We ran PBEsol on W5Mo3 (P-4m2) and found that its volume is 15.8 Å³ per atom. We ran PET-OMAD-S (machine-learned potential) on ordered Sn0.125Si0.875 (P3m1, #156) and found that its volume is 21.6 Å³ per atom. When TlGa4AlSb6 (P3m1, #156) is calculated with HISS+SOC, the volume is 29.6 Å³ per atom. We ran r²SCAN on Hf2CrN3 (Immm, #71) (+1.5% biaxial strain in the (001) plane) and found that its volume is 11.1 Å³ per atom. Experimentally, unstrained WO3 (P21/c) has a volume of 13.22 Å³/atom (diffraction). We ran HSE06 on beta-tungsten trioxide (Pbcn, #60) (-1% uniaxial strain along [100]) and found that its volume is 13.9 Å³ per atom. We ran SG4 on BeZnS2 (Pmc21, #26) and found that its volume is 16.5 Å³ per atom. When ordered LiGa0.5Al0.5SeS (C2, #5) is calculated with r²SCAN, the volume is 21.2 Å³ per atom. We ran r²SCAN on ordered Ga0.75Al0.25N (R3m, #160) (-1.6% uniaxial strain along [11-20]) and found that its volume is 11.0 Å³ per atom.